{"formula": "rhombohedral Cs3TlF6", "sg": "R-3c", "xc": "DFT (r2SCAN)", "magnetic moment [μ_B/atom]": 0.00}
{"formula": "HfPd", "sg": "Pm-3m", "xc": "DFT (PBE)", "magnetic moment [μ_B/atom]": 0.00}
{"formula": "rhombohedral Ra2BaPoO6", "sg": "R-3", "xc": "hybrid DFT (HSE06)", "magnetic moment [μ_B/atom]": 0.00}
{"formula": "hexagonal RbMg(CO3)F", "sg": "P-6c2", "xc": "hybrid DFT (HSE06)", "magnetic moment [μ_B/atom]": 0.00}
{"formula": "MgPd2Pb", "sg": "Fm-3m", "xc": "DFT (r2SCAN)", "magnetic moment [μ_B/atom]": 0.00}
{"formula": "hexagonal BaAuSn", "sg": "P-62m", "xc": "DFT (PBE)", "magnetic moment [μ_B/atom]": 0.00}
{"formula": "Mn2VF6", "sg": "Pbcn", "xc": "DFT (r2SCAN)", "magnetic moment [μ_B/atom]": 0.00}
{"formula": "tetragonal cobalt(II) selenide", "xc": "r²SCAN+rVV10", "magnetic moment [μ_B/atom]": 0.00}
{"formula": "tetragonal KInTe2", "sg": "I4/mcm", "xc": "DFT (PBE)", "magnetic moment [μ_B/atom]": 0.00}
{"formula": "rhombohedral Lu2Ni7", "sg": "R-3m", "xc": "DFT (PBE)", "magnetic moment [μ_B/atom]": 0.16}
{"formula": "perovskite YTiO3", "sg": "Pnma", "xc": "r²SCAN+rVV10", "magnetic moment [μ_B/atom]": 0.20, "measured": "saturation moment per atom 0.16 μB (orthorhombic GdFeO3-type perovskite, single crystal, magnetometry)"}
{"formula": "MgMn5As4", "sg": "Aea2", "xc": "DFT (r2SCAN)", "magnetic moment [μ_B/atom]": 0.00}